Calculated properties

Within HSE06, the Mo_Zr defect (8-fold site) in Zr5Si3N (P63/mcm, No. 193) (site fraction 1/20) is found to have a substitution energy of 0.21 eV.
Within MS-PBEl, dibarium germanate (Ba2GeO4) (I4/mmm, No. 139) is found to have a theoretical band gap of 3.00 eV.
The Si_Sn^× defect in SnGeSi12 (R3m, No. 160) (56-atom cell, chemical potentials of the pure elements) was studied in HSE06 (remark: doubtful: it includes the strain energy of another functional's geometry), where its defect formation energy equals -0.74 eV.
The Vac_Se^× defect (site 2 of 9) in ordered PtSe1.8Te0.2 (P3m1, No. 156) (60-atom host supercell) was studied in rVV10, where its density of states within about 0.4 eV of the Fermi level equals 0.339 states/eV per atom.
A vanadium-on-Mo substitution (next to 6 S) in Mo3ReS6Se2 (Imm2, No. 44) (site fraction 1/6) was studied in rVV10, where its substitution energy equals -1.31 eV.
Within HSE06, the ScMnSi (100) surface (P4/nmm, No. 129) (3.7 Å thin film) is found to have a net moment of 1.10 μB per atom.
Within r2SCAN+D3(BJ)-ATM, Na2LaSbTe4 (P2/m, No. 10) is found to have a hole mass (harmonic mean over directions) of 0.340 m_e.
Within HSE12, the (111) surface of Sc6Sn2N (Fm-3m) (15.4 Å film) is found to have a work function of 3.86 eV.
The Va_W^× defect (site 2 of 4) in VW7 (P4/mmm, No. 123) (32-atom simulation cell, V-rich chemical potentials) was studied in HSE06 (remark: doubtful: it includes the strain energy of another functional's geometry), where its defect formation energy equals 4.84 eV.
Within PBEsol, the Zr_Ta defect in Ta2Nb4Si5 (C2/c, No. 15) (site fraction 1/8) is found to have a substitution energy of 0.01 eV.
Within PBEsol, a (110) film of Hf2MnRh (about 9 Å thick, with Fe for the outermost Mn) is found to have a density of states within about 0.2 eV of the Fermi level of 0.748 states/eV per atom, a spin polarisation near the Fermi level of -16.90 % and a largest spin moment on one atom of 0.593 μB.
Within HSEsol, ordered In0.6Al0.4P (Cm, No. 8) is found to have a theoretical band gap of 2.10 eV. Experiment gives In0.6Al0.4P (alloy, P63mc) a band gap of 2.23 eV (nanostructure, 300 K, photoluminescence).
The Sn_Fe defect in L12 Fe3Ge (doped with 16.7% tin) was studied in HSE06, where its density of states within about 0.4 eV of the Fermi level equals 0.277 states/eV per atom, its spin polarisation near the Fermi level equals -22.53 %, its net spin moment of the cell equals 11.96 μB and its largest spin moment on one atom equals 3.022 μB.
Within HSE06, a neutral Sb vacancy (4-fold site) in Sr2LaRh4Sb3 (P-4m2) (30-atom cell) is found to have a density of states within about 0.4 eV of the Fermi level of 0.525 states/eV per atom.
A neutral As vacancy (site 1 of 3) in Ba2AgCu3As4 (P-4m2) (30-atom cell) was studied in PBEsol, where its density of states within about 0.4 eV of the Fermi level equals 0.353 states/eV per atom.
The (11-20) surface of ZrCo2P2 (P-3m1) (7.3 Å film) was studied in r2SCAN, where its work function equals 4.36 eV.
the U2Rh2In (100) surface (P4/mbm, No. 127) (7.5 Å thin film) was studied in BEEF-vdW, where its work function equals 3.45 eV.
Within PBEsol+SOC, CoRhF6 (R-3) is found to have a density of states within about 0.2 eV of the Fermi level of 0.694 states/eV per atom, a largest spin moment on one atom of 2.849 μB and a largest orbital moment on one atom, in size of 0.223 μB.
Within MVS, AlIn4GaP4As2 (Cm, No. 8) is found to have a hole mass (harmonic mean over directions) of 0.263 m_e.
Within HISS, the Nb4B2SnGe (11-20) surface (P-6m2, No. 187) (4.9 Å thin film) (remark: doubtful) is found to have a density of states within about 0.2 eV of the Fermi level of 0.276 states/eV per atom.
Within PBEsol, Zn4Cd2SnO8 (I4/mmm, No. 139) is found to have a highest zone-centre vibration of the computed cell of 576.6 cm⁻¹.
A (0001)-oriented surface of americium trichloride (AmCl3) (P63/m, No. 176) (6.2 Å thin film) was studied in PBEsol, where its largest spin moment on one atom equals 5.963 μB.
HfZr3N2 (Amm2) was studied in PBEsol, where its volume equals 15.6 Å³ per atom.
The Hf_Ti defect in TiNbAlC (P-3m1, No. 164) (doped with 12.5% hafnium) was studied in PBEsol, where its density of states within about 0.4 eV of the Fermi level equals 0.347 states/eV per atom.
Within mBEEF, a neutral N vacancy (site 1 of 3) in Sr2LaNbN4 (Pmn21) (32-atom cell) is found to have a net spin moment of the cell of 1 μB.
Within rev-vdW-DF2, the (100) surface of Cs2CaI4 (I4/mmm) (15.1 Å film) (remark: doubtful: it includes the strain energy of another functional's geometry) is found to have a surface energy of 0.18 J/m².
Within PBEsol0, KH3Cu2Se2O10 (C2/m, No. 12) (remark: doubtful) is found to have a theoretical widest gap near the Fermi level of 4.543 eV.
Within PBEsol, a (111) film of NbW (about 7 Å thick) is found to have a work function of 3.48 eV.
The (100) surface of Cu2GeSSe2 (Cmc21) (11.5 Å film) was studied in PBEsol, where its electron affinity equals 4.30 eV.
Within HSEsol, the (001) surface of PdGa (P213) (14.6 Å film) (remark: doubtful: it includes the strain energy of another functional's geometry) is found to have a surface energy of 1.35 J/m².
Within BEEF-vdW, Mg2Hg4MnZnTe8 (I-42m, No. 121) is found to have a net moment of 0.31 μB per atom.
Within HISS, the Vac_Se^× defect in La2AsSe (I41/amd, No. 141) (32-atom host supercell) is found to have a density of states within about 0.4 eV of the Fermi level of 0.339 states/eV per atom.